First-principles data

## SrCaZnAs2 (space group Cmc21)
HISS results
mean atomic volume: 25.2 Å^3/atom

## CdMgSTe (space group Pmm2)
PBEsol results
remark: doubtful
average high-frequency dielectric constant: 6.229
direction-averaged n(0): 2.496

## tetragonal W2IrRh (space group P4/mmm)
PET-OMat-S (machine-learned potential) results
remark: without LO-TO splitting
highest optical phonon frequency at Γ: 187 cm⁻¹

## tetragonal RbNa2H2F (space group I4/mmm)
TM results
formation enthalpy: -1.00 eV per atom

## Mg3CdO4 (space group Pmmm)
r²SCAN+D3(BJ) results
remark: without LO-TO splitting
highest optical phonon frequency at Γ: 599 cm⁻¹

## C3BrN (space group P21/m), at 1 GPa
PBEsol+D3 results
mean atomic volume: 15.6 Å^3/atom

## Ba2CdC3N6 (space group C2/m)
PBEsol results
Γ-point frequency of the computational cell's topmost phonon branch: 2030 cm⁻¹

## orthorhombic TlPSSe2 (space group Immm)
r2SCAN results
remark: without LO-TO splitting
highest optical phonon frequency at Γ: 514 cm⁻¹

## wurtzite InN (space group P6_3mc), under biaxial strain of -1.5% in the (10-10) plane
PBEsol results
mean atomic volume: 15.3 Å^3/atom
experiment: unstrained InN (P63mc): volume 15.39 Å³/atom (diffraction)

## Rh5Zn (space group P4/mmm), +2.4% biaxial strain in the (001) plane
PBEsol results
density of electronic states g(E) within roughly 0.2 eV on either side of the Fermi level: 1.315 states/eV per atom
E_strain: 16.25 meV per atom
mean biaxial stress (tension positive): 7.302 GPa

## HP3-SiS2, [100] axis strained uniaxially by -0.5%
TASK results
calculated minimum direct band gap: 4.456 eV

## BaAgPO4 (space group I-4)
AM05 results
average high-frequency dielectric constant: 2.844
direction-averaged n(0): 1.686
signed birefringence (nε − nω): -0.033